Calculated properties

SCAN run on tetragonal calcium titanate perovskite, ε_[001] = -2.25%, uniaxial (remark: doubtful) finished: mean electron effective mass = 0.78 m_e
TM run on lead thiosilicate (Pb2SiS4) (No. 40) finished: mean electron effective mass = 0.94 m_e
PET-OMat-S (machine-learned potential) run on CoPd5 (No. 155), external pressure of 3 GPa finished: volume = 14.5 Å³/atom
r²SCAN run on LaAu2CdGa2 (No. 164), ε_[0001] = +3%, uniaxial (remark: doubtful) finished: energy relative to the unstrained cell = 3.594 meV/atom
rVV10 run on C20H12F2N4O4 (No. 15), (100) in-plane biaxial strain of +1.5% finished: volume = 10.0 Å³/atom
rVV10 run on C14H14PtO16 (No. 2) finished: volume = 9.6 Å³/atom
MACE-MPA-0 (machine-learned potential) run on TiTa3C3Si (No. 160) (remark: without LO-TO splitting) finished: highest zone-center phonon frequency = 635 cm-1
GGA-PBEsol run on AuC2N3 (No. 63) finished: mean electron effective mass = 0.26 m_e
WC run on Rb3TcO4 (No. 121), ε_[100] = +1%, uniaxial finished: mean electron effective mass = 1.46 m_e
HSE run on silver aluminum sulfide (AgAlS2) (No. 156) finished: calculated smallest direct gap = 2.958 eV; vs measured: AgAlS2 (I-42d): band gap 3.13 eV (single crystal, room-temperature gap)
GGA-PBEsol run on Pb4Zn2Se5Te (P-3m1) finished: formation energy = -0.43 eV/atom
r²SCAN run on LiCd2ScTe4 (I-42m) finished: shear modulus (Hill average) = 9.98 GPa, Young's modulus (Hill average) = 27.13 GPa, elastic constant C11 = 41.14 GPa, elastic constant C12 = 28.23 GPa, elastic constant C13 = 27.95 GPa
optPBE-vdW run on AcRuCoO6 (No. 163) finished: net magnetic moment = 0.22 μB/atom
evGW0@r2SCAN run on Zr4Se2TeS5 (No. 8) finished: calculated band gap = 1.11 eV
rev-vdW-DF2 run on GaSCl (No. 38), +1.5% biaxial (001) strain at constant perpendicular cell length finished: mean electron effective mass = 0.31 m_e
GGA-PBEsol run on Sc2Nb2Fe2SiGe3 (No. 8), (100) in-plane biaxial strain of -1.5% finished: calculated band gap = 0.00 eV
HSE run on Mn7CuO8 (P4/mmm) (remark: not the ground state) finished: volume = 10.8 Å³/atom
r²SCAN run on Gd2Rh3Al (No. 166), external pressure of 5 GPa finished: volume = 17.3 Å³/atom
HSE run on LiNbN2 (No. 166) finished: density = 4.320 g/cm³, mean distance to the nearest neighbour = 1.913 Å, lattice constant a = 3.125 Å, lattice constant c = 17.44 Å, mean distance from the Li site to its 2 nearest neighbours = 1.855 Å
GGA-PBEsol run on CoIrSi (No. 194) finished: formation energy = -0.45 eV/atom
AM05 run on SrAg3Ga2 (No. 191) finished: formation energy = -0.27 eV/atom
r2SCAN+D3(BJ) run on Al3B3N5Sb (Cm), at 2.5 GPa finished: volume = 13.1 Å³/atom
r2SCAN+rVV10 run on WTe3 (No. 63), [001]–[100] shear strain: +5.4% finished: mean distance to the nearest neighbour = 2.778 Å, shortest distance from W to its first shell of neighbours = 2.760 Å, longest distance from W to its first shell of neighbours = 2.897 Å
GGA-PBEsol run on TaNb2Co2Al7 (No. 8) finished: volume = 14.8 Å³/atom